DFT results

We ran DFT (r2SCAN) on a neutral Rh-on-Si antisite defect in MgRh₂Si (space group P4/mmm, No. 123) (32-atom simulation cell, with respect to the elemental phases) and found that its formation energy is 2.42 eV.

We ran hybrid DFT (HSE06) on the (010) Co₄PdNi surface (space group Amm2, No. 38) (d_slab = 6.4 Å) and found that its calculated band gap is 0.00 eV.

We ran HLE17 on UPb₂ (space group Cmmm, No. 65) and found that its magnetic moment is 1.17 μB per atom.

When CaIrSn₃ (space group I4mm, No. 107) is calculated with DFT (r2SCAN), the lattice constant a is 4.767 Å, the lattice constant c is 11.06 Å, the density is 7.776 g/cm³, the mean distance to the nearest neighbour is 2.751 Å and the shortest distance between two atoms is 2.522 Å.

We ran DFT (PBEsol) on Hg₂Zn₂STe₃ (space group Cm, No. 8) and found that its volume is 28.7 Å³ per atom.

We ran PET-OMAD-S (machine-learned potential) on a neutral Ru-on-Sn antisite defect in Heusler ZrRu₂Sn (32-atom simulation cell, with respect to the elemental phases) and found that its formation energy is 3.31 eV.

We ran MACE-MPA-0 (machine-learned potential) on a neutral Ag vacancy in LaScAgGa (space group F-43m, No. 216) (32-atom simulation cell, with respect to the elemental phases) and found that its formation energy is 0.76 eV.

When CdGa₂GeN₄ (space group I-42m, No. 121) is calculated with rSCAN, the volume is 12.2 Å³ per atom.

We ran hybrid DFT (HSE06) on a (100) slab of ordered Hf₀.₅Zr₀.₅Zn₂ (~8 Å slab cut parallel to {11-20} of the hexagonal parent structure, with Li occupying the outermost Zn sites) (remark: doubtful: this k-mesh is coarse for a metal) and found that its work function is 4.02 eV.

In the lab, ZnCr2Se4 (Fd-3m) shows a saturation moment per atom of 0.8571 μB (spinel, 2 K, magnetisation). When ZnCr₂Se₄ (space group Fd-3m, No. 227) is calculated with DFT (r2SCAN), the magnetic moment is 0.86 μB per atom.

We ran SCAN+rVV10 on a substitutional C impurity at the S site (6-fold site) in Bi₃TeS₂ (space group P-3m1, No. 164) (1/12 substitution) and found that its calculated gap between filled and empty levels is 0.000 eV.

When a neutral In vacancy (site 5 of 6) in In₆PAs₄Sb (space group P3m1, No. 156) (36-site supercell) is calculated with DFT (r2SCAN) (remark: doubtful: the moment doesn't fit the electron count, so bands are partly filled on this k-mesh), the net spin moment of the cell is 0.733 μB and the largest spin moment on one atom is 0.171 μB.

When a substitutional Sn impurity at the Al site (site 1 of 2) in In₂GaAl₃Sb₆ (space group Pmm2, No. 25) (1/6 substitution) is calculated with SevenNet-0 (machine-learned potential), the substitution energy is 0.43 eV.

When a neutral O vacancy (site 5 of 9) in La₂Y₃LuO₉ (space group P3m1, No. 156) (45-atom simulation cell, with respect to the elemental phases) is calculated with MACE-MPA-0+D3(BJ) (machine-learned potential), the formation energy is 6.05 eV.

We ran HSE12 on Pt substituting for Ir in BaIr2RhGa4 (space group R-3m) (1 in 8) and found that its density of states within about 0.4 eV of the Fermi level is 0.289 states/eV per atom.

We ran hybrid DFT (HSE06) on the (010) La₃Pt₂NiZnSn₂ surface (space group Amm2, No. 38) (d_slab = 19.4 Å) and found that its work function is 2.58 eV.

When a neutral Co-on-Fe antisite defect (next to 8 Co) in Fe₅Co₇Pt₂ (space group C2/m, No. 12) (28-site supercell) is calculated with DFT (r2SCAN), the mean outward shift of the defect site's first shell of neighbours is -0.011 Å and the largest shift of a host atom is 0.018 Å.

When the (010) Sc₆IrCo₅ surface (space group Cmmm, No. 65) (d_slab = 6.6 Å) is calculated with PBEsol+DMFT, the largest lasting moment of a d shell in the paramagnet is 0.498 μB, the largest instantaneous moment of a d shell is 1.471 μB and the mass enhancement of the quasiparticles is 1.586.

When Co₂In₂SnSb (space group Cm, No. 8) is calculated with DFT (LDA), the calculated band gap is 0.00 eV.

When the (11-20) surface of Sc2Zr3Zn2 (space group R3m) (4.8 Å film) is calculated with DFT (PBEsol) (remark: doubtful: the average over energy may be far from the value at the Fermi level itself, and can even change the other way), the density of states within about 0.2 eV of the Fermi level is 1.271 states/eV per atom.

We ran PBEsol+DMFT on the (110) Hf₃Mn₂Fe surface (space group P4/mmm, No. 123) (d_slab = 8.8 Å) and found that its largest lasting moment of a d shell in the paramagnet is 2.240 μB and its largest instantaneous moment of a d shell is 2.782 μB.

We ran r2SCAN+rVV10 on the (100) MgCoGe surface (space group P4/nmm, No. 129) (d_slab = 5.8 Å) and found that its surface energy is 1.68 J/m².

When a neutral Mg vacancy (next to 1 S and 3 Se) in Mg3Zn4S2Se5 (space group R3m) (42-atom cell, from the pure elements) is calculated with DFT (PBEsol) (remark: doubtful), the formation energy is 4.87 eV.

When LaPt₄Pd (space group P6/mmm, No. 191) is calculated with DFT (r2SCAN), the volume is 18.6 Å³ per atom.

When La substituting for Y (site 3 of 3) in Mg4Y5Ag (space group P4/mmm) (1 in 20) is calculated with DFT (r2SCAN), the density of states within about 0.4 eV of the Fermi level is 0.933 states/eV per atom.

When a neutral Nb vacancy (site 3 of 3) in Nb7Pt (space group R-3m) (32-atom cell) is calculated with DFT (PBEsol), the density of states within about 0.4 eV of the Fermi level is 0.900 states/eV per atom.

We ran DFT (PBEsol) on ordered Hg₀.₂₅Zn₀.₇₅S (space group P3m1, No. 156) and found that its formation energy is -0.65 eV per atom.

We ran MACE-MPA-0 (machine-learned potential) on TaRh5Ga4 (space group P4/mmm) and found that its lowest optical phonon at the zone centre (negative if imaginary) is 47.06 cm⁻¹.

We ran DFT (r2SCAN) on a neutral vanadium-on-Au antisite defect in V₂MoAu (space group P4/mmm, No. 123) (32-site supercell) and found that its mean outward shift of the defect site's first shell of neighbours is -0.054 Å and its largest shift of a host atom is 0.085 Å.

When Be2Zn2TeS3 (space group Cm) is calculated with DFT (LDA) (remark: doubtful: it includes the strain energy of another functional's geometry), the energy of mixing from BeZnTe2 and BeZnS2 in the R3m structure is 97.24 meV/atom.

When HgAs₂ (space group I4₁22, No. 98) is calculated with PBEsol+D3, the calculated band gap is 0.00 eV.

When the (001) AgInSn₃ surface (space group C2/m, No. 12) (d_slab = 17.4 Å) is calculated with HISS, the density of states within about 0.2 eV of the Fermi level is 0.371 states/eV per atom.